Simulation summary

SnC<sub>2</sub>N<sub>2</sub>Se<sub>2</sub> (space group P-1) by LDA → hole mass (harmonic mean over directions) 0.651 m_e
Sr<sub>2</sub>RuAlO<sub>6</sub> (space group Fm-3m), under biaxial strain of -1% in the (001) plane by HSE06 (remark: not the ground state) → net moment 0.30 μB/atom
Mn6CN2 (space group P-31m), at 10 GPa by PBEsol → density of states within about 0.2 eV of the Fermi level 0.922 states/eV per atom, spin polarisation near the Fermi level 14.83 %, largest spin moment on one atom 1.667 μB, magnetocrystalline anisotropy (positive for an easy axis) 0.048 meV/atom, magnetocrystalline anisotropy per volume (positive for an easy axis) 0.856 MJ/m³, orbital moment of the most magnetic element 0.009 μB
MoSn<sub>2</sub>S<sub>2</sub>Se<sub>4</sub> (space group P3m1) by r2SCAN+rVV10 → density of states within about 0.2 eV of the Fermi level 0.183 states/eV per atom
CdZnSSe (space group R3m), +1.12% [1-100]/[0001] shear strain by r2SCAN → hole mass (harmonic mean over directions) 0.373 m_e, energy relative to the unstrained cell 0.144 meV/atom, shear stress 0.187 GPa
Co2Pt2Cu3 (space group C2/m), +0.75% biaxial strain in the (001) plane by r2SCAN → density of states within about 0.2 eV of the Fermi level 0.623 states/eV per atom, spin polarisation near the Fermi level -50.28 %, largest spin moment on one atom 2.001 μB
Nb2Cu3Ni (space group P63/mmc) by MACE-MPA-0 (machine-learned potential) (remark: without LO-TO splitting) → top optical phonon 320 cm-1
Ba2Os2O7 (space group Fd-3m) by MS0 (remark: doubtful: it includes the strain energy of another functional's geometry) → energy of formation -1.61 eV/atom
MnFeCo<sub>3</sub>Ni<sub>3</sub> (space group Cmmm) by PBEsol → density of states within about 0.4 eV of the Fermi level 1.234 states/eV per atom, spin polarisation near the Fermi level -4.65 %, shear modulus (Hill average) 107.6 GPa, Young's modulus (Hill average) 271.0 GPa, highest zone-centre vibration of the computed cell 318.5 cm⁻¹, largest spin moment on one atom 2.649 μB
Rb2NaMnH6 (space group P-3m1) by BEEF-vdW → energy of formation -0.12 eV/atom
Ti<sub>4</sub>CoCu (space group P4/mmm) by r2SCAN → density of states within about 0.2 eV of the Fermi level 0.598 states/eV per atom, spin polarisation near the Fermi level 3.02 %, largest spin moment on one atom 1.167 μB
CaCu5-type YCo<sub>5</sub>, +2.25% [11-20]/[1-100] shear strain by PBEsol → calculated band gap 0.00 eV
SrPtPb (space group P213) by r2SCAN → volume 30.1 Å³/atom
BaTaP2 (space group R-3m) by HSE06 (remark: without LO-TO splitting) → top optical phonon 363 cm-1
Bi<sub>2</sub>Se<sub>2</sub>Te (space group Pm) by rVV10 → volume 32.1 Å³/atom; vs measured: Bi2Se2Te (R-3m): volume 29.43 Å³/atom (diffraction)
La<sub>2</sub>RuScSe<sub>6</sub> (space group Fm-3m), under 1 GPa by PBEsol → lattice constant a 9.809 Å, density 6.318 g/cm³, mean distance to the nearest neighbour 2.619 Å, mean distance from the Ru site to its 6 nearest neighbours 2.391 Å